B1 Li1 O2 (P2₁/c, no. 14), without spin polarization; r2SCAN+rVV10; theoretical VBM–CBM gap: 6.13 eV [experiment: B1 Li1 O2 (P21/c): optical gap = 7.56 eV (vacuum-UV transmission cutoff)]
MgZn3Se4 (I-42m); HSE06; theoretical VBM–CBM gap: 2.62 eV
Ba1 In1 Li1 Sb2 (I4̄m2, no. 119); HSE06; theoretical VBM–CBM gap: 0.51 eV
WC-type NbN; HSE06; theoretical VBM–CBM gap: 0.00 eV [experiment: NbN (δ, cubic, Fm-3m): band gap = 0 eV (a metal, no gap)]
α-Pb₃O₂(SO₄); HSE06; theoretical VBM–CBM gap: 3.88 eV
S1 Tl2 (Fd3̄m, no. 227); HSE06; theoretical VBM–CBM gap: 0.75 eV [experiment: S1 Tl2 (R-3): band gap = 1.0 eV (approximate)]
Pb4Te3Se (R3m); HSE06; theoretical VBM–CBM gap: 0.74 eV
Ag2HgI4 (I-4); HSE06+D3; theoretical VBM–CBM gap: 2.24 eV [experiment: Ag2HgI4 (I-4): band gap = 2.45 eV (nanostructure, diffuse reflectance)]
Ba5 Sn3 (I4/mcm, no. 140), without spin polarization; r²SCAN; theoretical VBM–CBM gap: 0.00 eV
Al1 Fe1 O5 P1 (C2/m, no. 12); r²SCAN; theoretical VBM–CBM gap: 1.31 eV
Ba2 Bi1 O6 V1 (Cmc2₁, no. 36); r²SCAN; theoretical VBM–CBM gap: 3.28 eV
KCuHfSe3 (Cmcm); HSE06; theoretical VBM–CBM gap: 1.12 eV [experiment: KCuHfSe3 (P21/m): band gap = 1.3 eV (powder, diffuse reflectance)]
Ag2 Au1 In4 Pb2 (I4/mmm, no. 139); r²SCAN; theoretical VBM–CBM gap: 0.00 eV
RbAuI2 (Pa-3); HSE06; theoretical VBM–CBM gap: 4.28 eV
Ag1 O3 V1 (C2, no. 5); GGA-PBE; theoretical VBM–CBM gap: 1.81 eV
ordered BaTe₀.₅Se₁.₅ (Pc, no. 7); HSE06; theoretical VBM–CBM gap: 1.44 eV
V1 Zn3 (Pm3̄m, no. 221), without spin polarization; r²SCAN; theoretical VBM–CBM gap: 0.00 eV
Co1 F6 Mn1 (R3̄, no. 148); GGA-PBE; theoretical VBM–CBM gap: 0.50 eV
Hg1 K1 Sb1 (P6₃/mmc, no. 194); HSE06; theoretical VBM–CBM gap: 0.00 eV [experiment: band gap = 0.2 eV (roughly, an indirect gap, at 10 K, by angle-resolved photoemission, on a single crystal)]
KAgHgI4 (I-4); HSE06; theoretical VBM–CBM gap: 2.71 eV
Ca1 Hf1 O3 (R3c, no. 161); r2SCANh; theoretical VBM–CBM gap: 6.22 eV
Cd2 Cs1 Cu3 S4 (I4̄m2, no. 119); HSE06; theoretical VBM–CBM gap: 1.45 eV
t-HfO₂; HSE06; theoretical VBM–CBM gap: 6.33 eV [experiment: HfO2 (phase not stated): band gap = 5.68 eV]
Cu3 K2 Li1 S4 (C222, no. 21); r²SCAN; theoretical VBM–CBM gap: 0.00 eV
P1 Rb3 (P6₃/mmc, no. 194); LAK; theoretical VBM–CBM gap: 0.26 eV
Ag1 F5 Fe2 O1 (Amm2, no. 38); r2SCAN+U; theoretical VBM–CBM gap: 2.05 eV
B4 Ru1 Ta5 (Pmmn, no. 59); GGA-PBE; theoretical VBM–CBM gap: 0.00 eV
SrCaHf2O6 (Pmc21); HSE06; theoretical VBM–CBM gap: 6.01 eV
Al3 O6 Rh1 (R3, no. 146); HSE06; theoretical VBM–CBM gap: 4.43 eV
Fe1 Mn2 Mo1 O6 (P1, no. 1); r2SCAN+U; theoretical VBM–CBM gap: 0.73 eV
H6 Mg1 Zr2 (R3̄m, no. 166); GGA-PBE; theoretical VBM–CBM gap: 0.00 eV
cubic MgZrF₆; DD-r2SCANH with spin-orbit coupling; theoretical VBM–CBM gap: 13.51 eV